{"compound": "InAlS3", "space_group": "P63/mmc", "method": "AM05", "calculated energy gap [eV]": 1.1}
{"compound": "WMoO6", "space_group": "P4/n", "system": "+1.5% biaxial strain in the (001) plane", "method": "TPSS", "calculated energy gap [eV]": 0.2}
{"compound": "Al2PtTi", "space_group": "Fm-3m", "system": "-0.5% uniaxial strain along [110]", "method": "AM05", "calculated energy gap [eV]": 0.0}
{"compound": "Zn4Mg2S3Se3", "space_group": "P3m1", "method": "HSE06 hybrid DFT", "calculated energy gap [eV]": 2.8}
{"compound": "SnGe5N8", "space_group": "R-3m", "system": "+1% uniaxial strain along [1-100]", "method": "GGA-PBE", "calculated energy gap [eV]": 1.0}
{"compound": "TaNbP4", "space_group": "Cm", "system": "+1.5% uniaxial strain along [100]", "method": "HSE06 hybrid DFT", "calculated energy gap [eV]": 0.0}
{"compound": "Zr2Si (dizirconium silicide)", "space_group": "I4/mcm", "system": "+3% biaxial strain in the (001) plane", "method": "GGA-PBEsol", "calculated energy gap [eV]": 0.0, "experiment": "unstrained Zr2Si (tetragonal, I4/mcm): band gap = 0 eV (metallic, no gap)"}
{"compound": "Fe2CTe", "space_group": "Pmc2_1", "method": "GGA-PBE", "calculated energy gap [eV]": 0.0}
{"compound": "ordered Al0.25Ga0.75N", "space_group": "P-43m", "method": "DFT-LDA", "calculated energy gap [eV]": 2.4, "experiment": "Al0.25Ga0.75N (alloy): optical gap = 4.2 eV (film, nanostructure, 10 K, approximate absorption edge, waveguide layer in GaN quantum dot heterostructure, photoluminescence excitation)"}
{"compound": "SnCdTl2Te4", "space_group": "I-42m", "system": "+1.5% uniaxial strain along [110], other dimensions held", "method": "MS2", "calculated energy gap [eV]": 0.7}
{"compound": "Ru (elemental ruthenium)", "system": "-1.6% biaxial strain in the (10-10) plane", "method": "revPBE", "calculated energy gap [eV]": 0.0, "experiment": "unstrained Ru (P63/mmc): band gap = 0 eV (a metal, no gap)"}
{"compound": "Al3WN4", "space_group": "P2/m", "method": "rSCAN", "calculated energy gap [eV]": 0.0}